First-principles data

Calculations on BiFeO3 (I2_13) with r2SCAN+U yield an energy of formation of -1.3 eV/atom.

With r2SCAN+U, we obtain for CoMnO3(OH) (Pc) a net moment of 0.0 μB/atom.

Calculations on elpasolite Cs2NaGdCl6 (anion: Cl, start: crystal) with DFT (r2SCAN) yield an energy of hydrolysis to HCl of 0.40 eV per H₂O.

With r2SCAN+rVV10, we obtain for AlSb2Te2Cl4 (P-1) a density of 4.02 g/cm³, an energy above competing phases of -2 meV/atom and a cohesive energy of 3.21 eV/atom.

With DFT (r2SCAN), we obtain for HfTa3O6 (R-3) a density of 9.77 g/cm³, an energy above competing phases of 2 meV/atom and a cohesive energy of 7.61 eV/atom.

With DFT (r2SCAN), we obtain for TiPdSn (P-62m) a volume of 18 Å³/atom.

With DD-r2SCANH with spin-orbit coupling, we obtain for LuAgTe2 (P3m1) an excess of the least direct gap over the band gap by DD-r2SCANH of 0.80 eV.

Calculations on Sr4CdO5 (I4/m) with r2SCANh yield a volume of 16 Å³/atom.

Calculations on AlSiP (P3m1) with DFT (r2SCAN) yield a net moment of 0.0 μB/atom.

Calculations on TiMoP2 (Imm2) with DFT (PBE) yield a net moment of 0.0 μB/atom.

With DFT (PBE), we obtain for Sr2GaTaO6 (Fm-3m) a volume of 13 Å³/atom. As measured, Sr2GaTaO6 (I4/m) has a volume of 12.27 Å³/atom (298 K, diffraction).

With r2SCAN+rVV10, we obtain for NaNbOBr4 (P1) a volume of 27 Å³/atom.

Calculations on Nd2Ru4Si3P (P4mm) with DFT (r2SCAN) yield an energy of formation of -1.0 eV/atom.

Calculations on Hg3Te2Cl2 (I2_13) with HSE06+D3 yield a calculated band gap of 2.8 eV. Measurements on Hg3Te2Cl2 (I213) find a band gap of 3.0 eV.

With rev-vdW-DF2, we obtain for α-SnS (Pnma) a net moment of 0.0 μB/atom.

With DFT (r2SCAN), we obtain for LiCoNi2N (P4/mmm) a largest atomic moment of 1.58 μB, a magnetisation of 0.55 T, a size of the spin polarisation at Fermi level of 53 % and a lead of parallel spins over the best other order of 93 meV per magnetic atom.

With r2SCAN+U+rVV10, we obtain for MnRuCl6 (R3) a density of 3.28 g/cm³ and an energy above competing phases of 3 meV/atom.

Calculations on GeAs2O4F2 (C2/c) with DFT (PBE) yield a volume of 20 Å³/atom.

With DFT (PBE), we obtain for GdMgN2 (R-3m) a density of 6.58 g/cm³, an energy above competing phases of 273 meV/atom, a cohesive energy of 4.75 eV/atom and a states at Fermi level of 0.41 per eV per atom.

Calculations on bilayer Ruddlesden-Popper Sr3Mo2O7 with DFT (r2SCAN) yield a net moment of 0.0 μB/atom.

With r2SCAN+rVV10, we obtain for RbCu2F5 (C2/c) a net moment of 0.0 μB/atom.

Calculations on Y2ZrO5 (Cmc2_1) with hybrid DFT (HSE06) yield a calculated least direct gap of 6.16 eV.

With DFT (r2SCAN), we obtain for TaVGa (Cmcm) an energy of formation of -0.3 eV/atom.

Calculations on BaSrZrTiO6 (P4/nmm) with hybrid DFT (HSE06) yield an energy of formation of -3.3 eV/atom.